Calculated properties

rev-vdW-DF2 predicts that GeO$_6$SiW [P2, no. 3] has a calculated lowest direct band-gap energy E$_{dir}$ of 2.820 eV.
PBE+D3(BJ) predicts that β-bismuth(I) iodide (+2.25% [100] uniaxial strain) has an average volume per atom of 39.7 A^3/atom. Measurements on unstrained BiI (C2/m) find a volume of 39.78 Å³/atom (diffraction).
DFT-PBEsol predicts that Ni2SeTe [P-4m2] has a DOS within ~0.4 eV of E$_F$ of 0.937 states/eV per atom.
DFT-PBEsol predicts that In$_2$O (indium(I) oxide) [Pn$\bar{3}$m, no. 224] has a mean nearest-neighbor separation of 2.177 angstrom, a cell parameter a of 5.028 angstrom and an avg. NN distance at the In site (2 neighbors) of 2.177 angstrom.
DFT-PBE gives ScSi$_2$V [Pmma, no. 51] (at 2.5 gigapascals) a longest V bond length in the first coordination shell of 2.603 angstrom and a volumetric strain of -2.057 %.
DFT-PBE predicts that beta-Ge3N4 [P63/m] (-2% uniaxial strain along [0001]) has a calculated VBM–CBM gap of 1.89 eV.
PET-OMat-S (machine-learned potential) predicts that 2H-gallium(III) arsenide has a C44 of 31.94 GPa.
DFT-HSE06 gives AlFeLa$_2$O$_6$ [R$\bar{3}$, no. 148] a highest spin moment of any atom of 0.977 μ_B.
DFT-r2SCAN predicts that Mg$_2$PdZn [P4/mmm, no. 123] (remark: doubtful) has an average band velocity magnitude at E$_F$ of 10.13 10⁵ m/s.
DFT-r2SCAN predicts that HfNb3O8 [Immm] (+3.6% biaxial strain in the (010) plane) has a cell parameter a of 6.274 angstrom, a b-axis length of 6.691 angstrom, a unit-cell edge length c of 7.216 angstrom, a calculated density of 6.416 g/cc, a mean nearest-neighbor separation of 2.052 angstrom and a shortest center-to-vertex distance in the O coordination polyhedron of 2.021 angstrom.
GLLB-SC predicts that W2Mo2Se3Te5 [P3m1] (remark: doubtful: the gap is so narrow that the bands may be inverted) has a hole effective mass (harmonic mean over directions) of 0.696 mₑ.
DFT-PBEsol predicts that WMoN [I41md] (+1% uniaxial strain along [110]) has an average volume per atom of 11.9 A^3/atom.
DFT-PBEsol predicts that AlIn$_2$N$_4$Sc [Pm, no. 6] (under biaxial strain of +3% in the (100) plane) has a longest Al bond length in the first coordination shell of 2.041 angstrom and an out-of-plane strain ε$_⊥$ for the (100) orientation of -1.999 %.
PBE+D3(BJ) predicts that W2MoReTe8 [Pm] (at 2 GPa) has an average volume per atom of 23.6 A^3/atom.
BLYP gives Cu$_2$IN$_2$Sc [I$\bar{4}$m2, no. 119] a C33 of 141.3 GPa and a C44 of 19.73 GPa.
DFT-PBEsol predicts that TiSiC2 [P3m1] (+0.5% uniaxial strain along [0001]) (remark: doubtful) has a direction-averaged optical dielectric constant of 14.14.